According to HSEsol, intermetallic MnCo (Pmma, orthorhombic) (+1% (001) biaxial strain, out-of-plane dimension fixed) (remark: without LO-TO splitting) has a highest zone-center phonon of 317 cm-1.
At the DFT-PBEsol level, Ti3Pt2Si (P4/mmm) (on the lattice of Ti3Pt2Ga) (remark: without LO-TO splitting) shows a highest zone-center phonon of 336 cm-1.
According to DFT-r2SCAN, rubidium lithium zinc fluoride (RbLiZnF6) (P312, trigonal) (ε_[0001] = +1.5%, uniaxial) (remark: without LO-TO splitting) has a highest zone-center phonon of 488 cm-1.
At the r2SCAN+rVV10 level, MoTlOCl4 (C2, monoclinic) (remark: without LO-TO splitting) shows a highest zone-center phonon of 885 cm-1.
At the DFT-PBEsol level, CaNi2SiAs (I4mm, tetragonal) (remark: without LO-TO splitting) shows a highest zone-center phonon of 354 cm-1.
According to DFT-r2SCAN, CdO (F-43m) (remark: without LO-TO splitting) has a highest zone-center phonon of 343 cm-1. Experimentally, CdO (rocksalt, Fm-3m) has a highest zone-centre phonon of 262 cm⁻¹ (infrared measurements).
According to PET-MAD-S 1.6 (machine-learned potential), Hf2Si2TeSe (P4mm) (remark: without LO-TO splitting) has a highest zone-center phonon of 327 cm-1.
At the DFT-PBEsol level, intermetallic TiV5 (P-3m1, trigonal) (remark: without LO-TO splitting) shows a highest zone-center phonon of 278 cm-1.
At the DFT-PBEsol level, intermetallic NiRu (P4/mmm, tetragonal) (lattice parameters set to NiPt values) (remark: without LO-TO splitting) shows a highest zone-center phonon of 199 cm-1.
According to DFT-PBEsol, intermetallic PtPdNi4 (F-43m, cubic) (lattice parameters set to MnPdNi4 values) (remark: without LO-TO splitting) has a highest zone-center phonon of 426 cm-1.
At the DFT-PBEsol level, calcium lanthanum hafnium oxide (CaLa2HfO6) (R3, rhombohedral) (remark: without LO-TO splitting) shows a highest zone-center phonon of 654 cm-1.
According to DFT-r2SCAN, InAl2P3 (I-4m2) (+3% uniaxial strain along [001]) (remark: without LO-TO splitting) has a highest zone-center phonon of 442 cm-1.